When tetragonal Ag1 Nb3 (P4/nmm) is calculated with r2SCAN meta-GGA, the E_f is 0.1 eV/atom.
When tetragonal Ca1 F6 Sn1 (P4_2/mcm) is calculated with r2SCAN+rVV10, the E_f is -3.4 eV/atom.
When monoclinic N2 Po3 Y4 (C2/m) is calculated with r2SCAN meta-GGA, the E_f is -1.6 eV/atom.
We ran r2SCAN meta-GGA on monoclinic Al3 W1 (C2/m) and found that its E_f is -0.2 eV/atom.
We ran r2SCAN meta-GGA on Mn2IrB5 (P-3m1) and found that its E_f is -0.2 eV/atom.
When monoclinic Bi1 Cs4 Li3 Mg1 Te3 (C2/m) is calculated with HSE06+D3, the E_f is -1.1 eV/atom.
When tetragonal As2 Sc3 Te1 (I4/mmm) is calculated with r2SCAN meta-GGA, the E_f is -1.5 eV/atom.
We ran r2SCAN meta-GGA on rhombohedral Al1 Cr3 O6 (R3) and found that its E_f is -2.6 eV/atom.
When trigonal Ba2 O13 Sr3 V3 (P-3) is calculated with r2SCAN+U, the E_f is -3.0 eV/atom.
Experimentally, Cu3Al (phase not stated) has a formation enthalpy of -16.8 kcal/mol (298 K). When β1-Cu3Al (Fm-3m) is calculated with r2SCAN meta-GGA, the E_f is -0.2 eV/atom.
When orthorhombic Al1 Ir1 Y6 (Pmc2_1) is calculated with r2SCAN meta-GGA, the E_f is -0.4 eV/atom.
Experiment gives La2O2S (P-3m1) a formation enthalpy of -3.573 eV/atom (powder, average of compiled experimental values). When hexagonal La2O2S (P-3m1) is calculated with r2SCAN meta-GGA, the E_f is -3.5 eV/atom.